Within rev-vdW-DF2, Sb₂Se₂Te in R3̄m, no. 166 is found to have a formation enthalpy of -0.20 eV atom⁻¹. Hf2CN in R-3m (+2% biaxial strain in the (11-20) plane) was studied in GGA-PBE, where its DOS near E_F (about ±0.2 eV) equals 0.231 states/eV per atom, its avg. Fermi velocity v_F equals 8.794 10⁵ m/s, its E(ε) − E(0) equals 16.13 meV/atom and its mean biaxial stress (tension positive) equals 10.43 GPa. Within BKS (force field), SiO₂ in P2₁3, no. 198 (uniaxially strained by +2.4% along [110]) (remark: doubtful) is found to have an E(ε) − E(0) of -6.300 meV/atom and a uniaxial stress (+ tensile, − compressive) of 1.670 GPa. ordered Ge₀.₅Sn₀.₅O₂ in P2₁/c, no. 14 ((001)-plane biaxial strain: +1.6%) was studied in PET-MAD-S 1.6 (machine-learned potential), where its average volume per atom equals 10.9 Å3/atom. Within PBE+D3(BJ), CdPb₃O₄ in P4mm, no. 99 is found to have an average volume per atom of 19.0 Å3/atom. Experiment gives unstrained PbBr2 (Pnma) a volume of 30.32 Å³/atom (diffraction). PbBr₂ in Cmce, no. 64 ((001)-plane biaxial strain: -1%) was studied in rev-vdW-DF2, where its average volume per atom equals 35.8 Å3/atom. In the lab, BaS2 (C2/c) shows a volume of 29.04 Å³/atom (diffraction). BaS₂ in Cmce, no. 64 was studied in r²SCAN+D3(BJ), where its average volume per atom equals 30.1 Å3/atom. Within GFN1-xTB (tight binding), Ge₃Si₂C in Cm, no. 8 ([001], [010] shear strain component = +1.5%) is found to have a shear component of the stress tensor of 0.361 GPa. ordered TiSi₀.₅Ge₀.₅ in C2/m, no. 12 was studied in DFT-LDA, where its average volume per atom equals 14.5 Å3/atom. Within PBE+D3(BJ), SbB₂N₃ in P6̄m2, no. 187 is found to have a computed smallest valence-to-conduction band gap at the same k-point of 0.304 eV. A sheet of CdCoBr4 (+1% biaxial strain in its plane) was studied in r²SCAN, where its ionization energy equals 6.95 eV. Ba₃ZrTi₂O₉ in Amm2, no. 38 was studied in MACE-MPA-0+D3(BJ) (machine-learned potential), where its formation enthalpy equals -3.35 eV atom⁻¹.